r2SCAN gives gadolinium platinum germanide (GdPt₂Ge₂) (space group No. 129) a mean atomic volume of 19 Å3/atom.
HSE06 gives AuCu6In2 (space group C2/m) a mean atomic volume of 15 Å3/atom.
HSE12 predicts that the Ti-Co-Ni-Pd compound Ti₆CoNi₂Pd₃ (space group No. 65) has a mean atomic volume of 14 Å3/atom.
PBEsol predicts that LaAgMo2O8 (space group I-4) has a mean atomic volume of 14 Å3/atom.
r2SCAN gives the Co-Cu compound CoCu₃ (space group No. 12) a mean atomic volume of 11 Å3/atom.
r2SCAN gives In3Ga3P4Sb2 (space group Cm) a mean atomic volume of 26 Å3/atom.
r2SCAN predicts that tantalum niobium gallium nitride (TaNb₅Ga₂N₂) (space group No. 38) has a mean atomic volume of 14 Å3/atom.
r2SCAN predicts that the W-Ru-Al compound WRu₃Al₂ (space group No. 123) has a mean atomic volume of 14 Å3/atom.
r2SCAN predicts that Al₃Au₂RhZrHf₂ (space group No. 38) has a mean atomic volume of 18 Å3/atom.
HSE06 gives LiBSe₂ (space group No. 122) a mean atomic volume of 18 Å3/atom.
HSE06 gives niobium molybdenum chromium carbide (Nb₃Mo₂CrC₆) (space group No. 12) a mean atomic volume of 11 Å3/atom.
PET-MAD-S 1.6 (machine-learned potential) gives the Sr-Pd-In compound SrPdIn (space group No. 189) a mean atomic volume of 25 Å3/atom.
SevenNet-0 (machine-learned potential) gives the Zr-Ir-Ga compound Zr₅IrGa₂ (space group No. 139) (remark: doubtful: it relaxed to a cell whose proportions differ from the given one's by over 8%) a mean atomic volume of 20 Å3/atom.
r2SCAN gives HfNiP (space group P63/mmc) a mean atomic volume of 14 Å3/atom.
MS2 predicts that cubic antiperovskite Ca₃GeO has a mean atomic volume of 21 Å3/atom. Measurements on it find a volume of 21.14 Å³/atom (diffraction).
PBEsol gives the Nb-Mo-Pt compound NbMo₅Pt₂ (space group No. 115) a mean atomic volume of 15 Å3/atom.
PBEsol gives the Y-Pt-Ga-Sn compound Y₂Pt₂GaSn₂ (space group No. 1) a mean atomic volume of 21 Å3/atom.
SevenNet-l3i5 (machine-learned potential) predicts that BaMnWO6 (space group P312) has a mean atomic volume of 15 Å3/atom.
PBEsol gives sodium disulfide (space group No. 139) a mean atomic volume of 28 Å3/atom. As measured, NaS (R-3m) has a volume of 26.23 Å³/atom (diffraction).
r2SCAN+D3(BJ) predicts that ReMoS₂Te₂ (space group No. 8) has a mean atomic volume of 22 Å3/atom.
rigid-ion Morse (force field) predicts that germanium dioxide (space group No. 15) has a mean atomic volume of 14 Å3/atom. Measurements on GeO2 (P42/mnm) find a volume of 9.26 Å³/atom (diffraction).
r2SCAN+D3(BJ) predicts that In₄SbSe₃ (space group No. 139) has a mean atomic volume of 25 Å3/atom.
PBEsol gives Co2AlGa (space group Fm-3m) a mean atomic volume of 11 Å3/atom.
PET-OMat-S (machine-learned potential) gives titanium vanadium carbide (Ti₂V₂C₃) (space group No. 12) a mean atomic volume of 11 Å3/atom.
HSE06+D3 predicts that indium gallium selenide (In₅GaSe₆) (space group No. 8) has a mean atomic volume of 29 Å3/atom.
PBEsol gives the Au-Ag-Ga-Sn compound Au₄Ag₄GaSn (space group No. 5) a mean atomic volume of 17 Å3/atom.
r2SCAN+D3(BJ) gives silver arsenide (AgAs₂) (space group No. 14) a mean atomic volume of 22 Å3/atom.
MACE-MPA-0 (machine-learned potential) predicts that magnesium nickel phosphide (MgNiP) (space group No. 129) has a mean atomic volume of 14 Å3/atom.
MEAM (force field) predicts that the Ag-Cu compound Ag₄Cu (space group No. 87) has a mean atomic volume of 16 Å3/atom.
r2SCAN+D3(BJ) predicts that thallium indium chloride (TlInCl₆) (space group No. 5) has a mean atomic volume of 27 Å3/atom.
B3PW91 predicts that KCsNH₅ (space group No. 8) has a mean atomic volume of 19 Å3/atom.
PBEsol predicts that AgCu₂AsS₄ (space group No. 5) has a mean atomic volume of 19 Å3/atom.